First-principles data

compound	space group	system	method	speed of sound (longitudinal, polycrystalline) [km/s]	polycrystalline transverse sound velocity [km/s]	Debye temperature derived from elastic moduli [K]	measured
intermetallic HfOs	Pm-3m, cubic	-	PET-MAD-S 1.6 (machine-learned potential)	4.405	2.476	318.5	-
LiF	Fm-3m	at 20 GPa	PET-OMAD-S (machine-learned potential)	9.094	5.379	944.1	LiF (Fm-3m) at ambient pressure: longitudinal speed of sound 7.2 km/s (298 K), transverse speed of sound 4.31 km/s, Debye temperature 740 K (0 K, calorimetric, low-temperature heat capacity)
zinc-blende BP	F-43m, cubic	-1% uniaxial strain along [111]	DFT-PBEsol	11.41	7.383	1070	unstrained BP (sphalerite, F-43m): Debye temperature 980 K (approximate, low-temperature form)
γ-CuI	F-43m	-	GFN1-xTB (tight binding)	3.773	1.786	193.2	longitudinal speed of sound 2.797 km/s (zincblende, single crystal, 300 K, Hill average of single-crystal constants, ultrasonic pulse), Debye temperature 168 K (polycrystal, calorimetric, adiabatic calorimetry from 5 K)
B1 KCl	-	at 2 GPa	PET-OMAD-S (machine-learned potential)	4.396	2.254	248.1	KCl (Fm-3m) at ambient pressure: Debye temperature 235 K (limit as T approaches 0 K); KCl (NaCl structure, Fm-3m) at ambient pressure: longitudinal speed of sound 3.915 km/s (polycrystal, derived from elastic constants and density, VRH average), transverse speed of sound 2.178 km/s (polycrystal, derived from elastic constants and density, VRH average)
ordered ScSb0.5P0.5	P4/mmm, tetragonal	-	DFT-PBEsol	5.617	3.194	380.9	-
AlB3N4	P-43m, cubic	+1.12% shear strain between [110] and [001]	DFT-PBEsol	13.64	8.417	1448	-
Sr3PbF8	Pm-3m	-	DFT-PBEsol	4.690	2.438	320.7	-
InAl2BN4	P-42m, tetragonal	+2% uniaxial strain along [001]	DFT-PBEsol	8.680	4.935	751.1	-
intermetallic Sc3Rh2Au	P-3m1, trigonal	-	DFT-PBEsol	4.710	2.165	281.6	-
K2S	Fm-3m	-	PET-OMAD-S (machine-learned potential)	4.248	2.394	247.5	-
rock-salt RbBr	-	-	DFT-PBEsol	2.601	1.423	138.1	longitudinal speed of sound 2.591 km/s (isotropic speed), transverse speed of sound 1.387 km/s (rock salt, single crystal, 295 K, Hill average of single-crystal constants, ultrasonic pulse), Debye temperature 131 K (calorimetric, limit T to 0 K)
ScAl3	Pm-3m	on the lattice of RhAl3	PET-OMat-S (machine-learned potential)	9.190	5.402	730.8	-
ordered Ti3Al0.5In0.5C	Fm-3m, cubic	-	DFT-PBEsol	7.637	4.513	610.4	-
WIrGe2	Fm-3m	-	PET-MAD-S 1.6 (machine-learned potential)	4.475	1.970	271.3	-
antiperovskite Ca3NSb	-	-	PET-OMAD-S (machine-learned potential)	5.858	3.736	435.4	-
luzonite-type In0.25Ga0.75P	-	-	DFT-PBEsol	5.683	3.250	387.6	-
sphalerite-type CdSe	-	-0.8% biaxial strain in the (001) plane	DFT-PBEsol	3.606	1.639	180.9	unstrained CdSe (P63mc): longitudinal speed of sound 3.68 km/s (polycrystal, 295 K, ultrasonic pulse-echo), transverse speed of sound 1.59 km/s, Debye temperature 181 K
Heusler YCu2In	Fm-3m, cubic	-	PET-OMAD-S (machine-learned potential)	4.211	2.162	277.9	-
B2 ScRu	Pm-3m, cubic	-	PET-MAD-S 1.6 (machine-learned potential)	5.206	2.711	356.1	-
CaMg2C3N6	C2/m, monoclinic	-	DFT-PBEsol	7.260	3.312	487.2	-
rock-salt PbSe	Fm-3m, cubic	at 6 GPa	DFT-PBEsol	3.723	1.970	221.6	PbSe (Fm-3m) at ambient pressure: longitudinal speed of sound 3200 m/s, or 3.2 km/s (300 K, ultrasonic pulse-echo), transverse speed of sound 1750 m/s (300 K, ultrasonic pulse-echo); PbSe (cubic, Fm-3m) at ambient pressure: Debye temperature 138 K (single crystal)
ordered CsI0.25Br0.75	Im-3m, cubic	-	DFT-PBE	2.521	1.392	132.9	-
alpha-Ge	-	at 6 GPa	PET-OMAD-S (machine-learned potential)	5.050	2.662	320.8	Ge (Fd-3m) at ambient pressure: longitudinal speed of sound 5.5 km/s (single crystal), transverse speed of sound 3.1 km/s (293 K); Ge (diamond, Fd-3m) at ambient pressure: Debye temperature 370 K
zinc-blende ZnSe	-	-	PET-OMAD-S (machine-learned potential)	4.312	2.284	269.7	longitudinal speed of sound 4.58 km/s, transverse speed of sound 2.46 km/s, Debye temperature 276 K
α-Zr2N2S	-	+2% biaxial strain in the (0001) plane	DFT-PBEsol	6.827	3.815	517.5	-
CsCl-type IrAl	-	-	DFT-PBE	5.265	2.773	385.7	-
intermetallic YNi2	Fd-3m, cubic	-	PET-OMAD-S (machine-learned potential)	4.972	2.601	353.5	YNi2 (F-43m): Debye temperature 295 K (polycrystal, calorimetric, Cp/T against T² below 4 K)
intermetallic PdBe	Pm-3m, cubic	on the lattice of PdCu	PET-OMAD-S (machine-learned potential)	4.124	2.078	295.1	-
L12 YPd3	Pm-3m, cubic	-	PET-OMAD-S (machine-learned potential)	4.579	2.375	309.8	Debye temperature 312 K (polycrystal, calorimetric, low-temperature specific heat)
rock-salt CaTe	Fm-3m, cubic	+2% biaxial strain in the (001) plane	DFT-PBEsol	3.928	2.340	242.4	-
cubic BAs	F-43m	+1.2% biaxial strain in the (110) plane	DFT-PBEsol	7.596	4.927	668.6	unstrained BAs (zincblende, F-43m): Debye temperature 800 K